Formula  Space group  System  Functional  Remark  Result  experimental value
Ca2OsBiO6  R-3  -3% biaxial strain in the (0001) plane, other dimensions held  optB88-vdW  -  largest on-site spin moment 1.764 Bohr magnetons  -
SiSe2  P-3m1, no. 164  biaxially strained by +2.25% in the (0001) plane, cell otherwise fixed  TASK  -  directional harmonic mean hole mass ⟨1/m_h*⟩⁻¹ 0.490 m_0  -
scheelite-type MoCaO4  -  under an applied pressure of 6 GPa  GGA-PBEsol  -  volume 12.0 A^3/atom  MoCaO4 (I41/a) at ambient pressure: volume 12.98 Å³/atom (diffraction)
AlAuSr2  R3m, no. 160  keeping the Sr2RhAl lattice  HSE  -  calculated bandgap 0.00 eV  -
CoAuMnGe  F-43m, no. 216  keeping the MnRhCoGe lattice  MACE-MPA-0 (machine-learned potential)  -  c11 192.0 GPa; c12 252.7 GPa; c44 70.44 GPa  -
Ge2C3  C2/m, no. 12  keeping the Si2C3 lattice  GFN1-xTB (tight binding)  -  conduction-band effective mass 0.41 m_0  -
Sr2SnO2S2  C2/m  -  GGA-PBEsol  -  volume 19.6 A^3/atom  -
Zr4ZnSnC2  P-6m2  -  BEEF-vdW  doubtful: it includes the strain energy of another functional's geometry  E_form -0.69 eV atom⁻¹  -
GaCr  P4/nmm, no. 129  -  MACE-MPA-0 (machine-learned potential)  -  arithmetic mean of the Voigt and Reuss shear moduli 49.05 GPa; Young's modulus E in the Hill approximation 125.6 GPa; c11 149.4 GPa; c12 70.20 GPa; c13 73.62 GPa; c33 124.4 GPa  -
AlHfGe  Cmcm, no. 63  +1.5% (001) biaxial strain  SOGGA  -  mean density of states in a window of roughly ±0.2 eV centred on E_F 0.414 states/eV per atom; energy relative to the unstrained structure 3.488 meV/atom; average in-plane stress (tensile positive) 2.287 GPa  -
Hf5S4  I4/m  -  GGA-PBEsol  -  volume 19.0 A^3/atom  -
Zn4CsN2As  P4/mmm, no. 123  -  PET-MAD-S 1.6 (machine-learned potential)  -  volume 17.3 A^3/atom  -
In5SbAs4  I4/mmm  at 0.5 GPa  r2SCAN-L  -  mean density of states in a window of roughly ±0.2 eV centred on E_F 0.540 states/eV per atom  -
AgScSe2  C2/m, no. 12  -  GGA-PBEsol  -  longitudinal wave velocity of the polycrystalline aggregate 3.828 km s⁻¹; isotropic aggregate V_S 2.009 km s⁻¹; Debye temperature from elastic constants 237.2 K  -
CuS2C2O6F6  P-1, no. 2  uniaxial strain ε = -1.5% along [010]  SevenNet-0+D3(BJ) (machine-learned potential)  -  energy relative to the unstrained structure 0.244 meV/atom; tension-positive uniaxial stress -0.425 GPa  -
GaIr2Mn2Ti2Si  C222, no. 21  up-up-down spin configuration  GGA-PBEsol  -  spin polarisation in the vicinity of the Fermi level -36.73 %; ΔE vs. the calculation with initially parallel spins 0.000 meV per Mn atom  -
inverse spinel Mg2TiO4  Imma  +1.5% biaxial strain in the (010) plane  GGA-PBEsol  -  calculated bandgap 2.52 eV  -
Lu2CaO4  Fd-3m, no. 227  -  GGA-PBEsol  -  E_form -3.42 eV atom⁻¹  -
Tl2O  R-3m  -  rev-vdW-DF2  -  E_form -0.67 eV atom⁻¹  formation enthalpy -42.1 kcal/mol
Bi3Cd4Cs  P4/mmm, no. 123  +2.4% strain along [110], no Poisson relaxation  AM05  -  calculated bandgap 0.00 eV  -
FeNaS2  I-42d, no. 122  -  HSE  -  net magnetic moment μ 0.00 μ_B/atom  -
Cr2Te3  R-3, no. 148  -  r²SCAN  -  mean density of states in a window of roughly ±0.2 eV centred on E_F 0.240 states/eV per atom; spin polarisation in the vicinity of the Fermi level 75.07 %; largest on-site spin moment 3.479 Bohr magnetons  Cr2Te3 (P-31c): ordered moment 2.1 μB (for Cr, neutron diffraction)
MgNbRuAl  F-43m  -  LDA  -  conduction-band effective mass 0.28 m_0  -
Al3Cr4  I4/mmm, no. 139  biaxially strained by +1.6% in the (001) plane, cell otherwise fixed  TASK  doubtful  net magnetic moment μ 0.08 μ_B/atom  -